Mo$_{5}$N$_{6}$ (P6$_{3}$/mcm) / r2SCAN meta-GGA / formation enthalpy: -0.59 eV atom⁻¹
SrIr2 (Fd-3m) / r2SCAN meta-GGA / magnetic moment: 0.17 μB per atom
ZnAl2Rh2O7 (P-1), (10-1) surface, another cut / r2SCAN meta-GGA / specific surface energy: 1.43 J/m2
Pd3Au/Pt(111) at +2% strain, 250 °C / RPBE harmonic vibrations / ν$_{M}$–CO (atop): 434 cm^-1 / wavenumber of the C–O stretching vibration of CO adsorbed atop: 2058 cm^-1
GaAs–AlAs alloy (6% AlAs) doped with Zn to 10^19 cm⁻³ and grown at 900 °C at anion share 0.66 / HSE (33% exact exchange) defect energies in mass action (remark: in holes, at the solubility limit) / log10 of the maximum achievable doping in cm⁻³: 20.14
RaBaMgH$_{6}$ (P3m1) / r2SCAN meta-GGA / magnetic moment: 0.00 μB per atom
EuTl2As2 (R-3m) / r2SCAN+rVV10 / largest local moment: 6.78 μB / magnitude of the spin polarisation P at the Fermi energy: 76 %
calcium tellurate (P2/c) / r2SCAN meta-GGA / volume per atom: 13.2 Å³ per atom [experimental value: CaTeO4 (Pna21): volume 16.87 Å³/atom (293 K, diffraction)]
InSbO4 (P21/c) / optB86b-vdW / magnetic moment: 0.00 μB per atom
AcSi$_{2}$P$_{2}$N$_{7}$ (Pmn2$_{1}$) / r2SCAN meta-GGA / bulk modulus: 131 GPa
Hg in a 400 nm Ga$_{17}$In$_{19}$N$_{36}$ layer doped at 1 × 10¹⁸ cm⁻³ / VASP (PBE+U) / defect level above the VBM: 0.7093 eV / log10 of the nonradiative SRH lifetime: -8.95 s
NaAg$_{3}$S$_{2}$ (Fd$\bar{3}$m) / r2SCAN meta-GGA / calculated bandgap: 1.44 eV
N-doped CuGaSe$_{2}$ (10^20.2 cm⁻³) grown at 950 °C with an anion share of 0 and a Cu share of 0.4 / our DFT code (r2SCAN) / thermal ionisation energy of the acceptor: 0.0408 eV / chemical potential excess over saturation: 1.31 eV
ScTaN2 (P63/mmc) / r2SCAN meta-GGA / bulk modulus: 293 GPa
Ac$_{2}$ZnTiO$_{6}$ (Fm$\bar{3}$m) / HSE06 hybrid DFT / calculated lowest direct bandgap: 4.92 eV
CsOs$_{4}$P$_{3}$ (P4/mmm), (001) face, alternative termination / DFT (PBE) / specific surface energy: 0.48 J/m2